Calculated properties

orthorhombic chromium monoboride / BLYP / lattice constant a: 2.970 Å / lattice constant b: 7.915 Å / lattice constant c: 2.934 Å; vs lab value: a = 2.972, b = 7.865, c = 2.93 Å (powder, X-ray diffraction, on the paper's own axes)
Os2KO6 (space group #227) / r²SCAN / lattice constant a: 10.095 Å; vs lab value: a = 10.107 Å
ZrSe3 (zirconium triselenide) (space group #11) / r²SCAN+rVV10 / lattice constant a: 5.438 Å / lattice constant b: 3.762 Å / lattice constant c: 9.494 Å / cell angle β: 97.56 degrees; vs lab value: a = 5.411, b = 3.749, c = 9.44 Å (on the paper's own axes)
LiF (space group Fm-3m) / r²SCAN / lattice constant a: 4.000 Å; vs lab value: a = 4.01 Å
double perovskite barium nickel tungstate / HSEsol / lattice constant a: 7.984 Å; vs lab value: a = 8.06 Å (powder, diffraction)
RbTi2P3O12 (space group #167) / r²SCAN0 / lattice constant a: 8.277 Å / lattice constant c: 23.494 Å; vs lab value: a = 8.29, c = 23.53 Å (295 K, diffraction)
Ta2NiS5 (tantalum nickel sulfide) (space group #63) / revPBE+D3 / lattice constant a: 3.350 Å / lattice constant b: 11.631 Å / lattice constant c: 14.945 Å; vs lab value: a = 3.415, b = 12.146, c = 15.097 Å (orthorhombic, earlier experimental structure determination, on the paper's own axes)
CdTm2S4 (space group #227) / r²SCAN+D4 / lattice constant a: 11.079 Å; vs lab value: a = 11.085 Å (spinel)
Tl2Te3 (dithallium tritelluride) (space group #9) / GGA-PBE / lattice constant a: 12.141 Å / lattice constant b: 6.887 Å / lattice constant c: 10.405 Å / cell angle β: 120.99 degrees
Mn2Al3Si3O14H3 (space group #11) / RPBE / lattice constant a: 8.872 Å / lattice constant b: 5.870 Å / lattice constant c: 9.897 Å / cell angle β: 109.72 degrees
O3-VLiO2 / PBE+D3 / lattice constant a: 2.823 Å / lattice constant c: 14.656 Å; vs lab value: a = 2.841, c = 14.75 Å (layered)
Cu2Mg Laves phase / LAK / lattice constant a: 7.068 Å; vs lab value: a = 7.027 Å (C15 Cu2Mg type)
cubic perovskite KMnF3 (space group Pm-3m) / r²SCAN+rVV10 / lattice constant a: 4.167 Å; vs lab value: a = 4.19 Å (perovskite, cubic or pseudocubic perovskite cell)
HfRh3 (space group Pm-3m) / revTPSS / lattice constant a: 3.895 Å; vs lab value: a = 3.916 Å (Cu3Au type)
SrSn2Se4 (space group Fdd2) / HSEsol (remark: it relaxed far from the starting structure) / lattice constant a: 20.952 Å / lattice constant b: 20.928 Å / lattice constant c: 15.089 Å; vs lab value: a = 21.892, b = 21.893, c = 13.547 Å (293 K, diffraction, on the paper's own axes)
filled skutterudite Ru4CeSb12 / revPBE / lattice constant a: 9.422 Å; vs lab value: a = 9.266 Å (filled skutterudite)
Bi4Si3O12 (bismuth orthosilicate) (space group #220) / r²SCAN+D3 / lattice constant a: 10.253 Å; vs lab value: a = 10.278 Å (diffraction)
YbVO4 (ytterbium vanadate) (space group #141) / vdW-DF3-opt2 / lattice constant a: 7.063 Å / lattice constant c: 6.248 Å; vs lab value: a = 7.043, c = 6.248 Å (zircon)
Ca(OH)2 (hydrated lime) (space group #164) / BEEF-vdW / lattice constant a: 3.652 Å / lattice constant c: 5.254 Å; vs lab value: a = 3.59, c = 4.93 Å (CdI2 type (C6))
cotunnite (lead dichloride) (space group #62) / optB88-vdW / lattice constant a: 7.626 Å / lattice constant b: 4.554 Å / lattice constant c: 9.144 Å; vs lab value: a = 7.605 Å (compiled crystal data, on the paper's own axes)
PbSiO3 (lead(II) metasilicate) (space group #13) / LAK / lattice constant a: 11.287 Å / lattice constant b: 7.121 Å / lattice constant c: 13.120 Å / cell angle β: 119.56 degrees; vs lab value: a = 11.195, b = 7.037 Å (single crystal, single-crystal X-ray diffraction, on the paper's own axes)
ErFeO3 (space group Pnma) / GGA-PBE / lattice constant a: 5.629 Å / lattice constant b: 7.614 Å / lattice constant c: 5.239 Å; vs lab value: a = 5.582, b = 7.591, c = 5.263 Å (diffraction, on the paper's own axes)
pyrite-type manganese ditelluride / PBE+U / lattice constant a: 7.069 Å; vs lab value: a = 6.943 Å
NaYbP2S6 (space group P-1) / RPBE / lattice constant a: 7.203 Å / lattice constant b: 7.494 Å / lattice constant c: 9.544 Å / cell angle α: 85.00 degrees / cell angle β: 87.18 degrees / cell angle γ: 87.68 degrees
Ba2GdInSe5 (space group Cmc21) / r²SCAN / lattice constant a: 4.306 Å / lattice constant b: 19.066 Å / lattice constant c: 13.428 Å; vs lab value: a = 4.269, b = 18.79, c = 13.269 Å (153 K, diffraction, on the paper's own axes)
K2Hg(CN)4 (mercuric potassium cyanide) (space group #227) / vdW-DF-cx / lattice constant a: 12.853 Å; vs lab value: a = 12.76 Å (spinel)
Cs3As (caesium arsenide) (space group #185) / optB86b-vdW / lattice constant a: 10.662 Å / lattice constant c: 11.104 Å; vs lab value: a = 10.783, c = 11.147 Å (293 K, diffraction)
corundum-type V2O3 (space group R-3c) / r²SCAN+D4 / lattice constant a: 4.943 Å / lattice constant c: 13.933 Å; vs lab value: a = 4.952, c = 14.003 Å (corundum, single crystal, metallic phase)
CrB-type yttrium monosilicide (space group #63) / r²SCAN / lattice constant a: 4.286 Å / lattice constant b: 10.560 Å / lattice constant c: 3.838 Å; vs lab value: a = 4.251, b = 10.526, c = 3.826 Å (on the paper's own axes)
weissbergite (thallium antimony disulfide) / r²SCAN+D3 / lattice constant a: 6.163 Å / lattice constant b: 6.339 Å / lattice constant c: 11.776 Å / cell angle α: 101.34 degrees / cell angle β: 97.43 degrees / cell angle γ: 103.97 degrees; vs lab value: a = 6.123, b = 6.293, c = 11.838 Å (on the paper's own axes)
Pb5S2I6 (space group #12) / GGA-PBEsol / lattice constant a: 14.331 Å / lattice constant b: 4.406 Å / lattice constant c: 14.571 Å; vs lab value: a = 14.338, b = 4.437, c = 14.552 Å (single crystal, single-crystal X-ray diffraction, on the paper's own axes)
rock-salt KCl (space group Fm-3m) / revTPSS / lattice constant a: 6.364 Å; vs lab value: a = 6.294 Å (NaCl type, 298 K)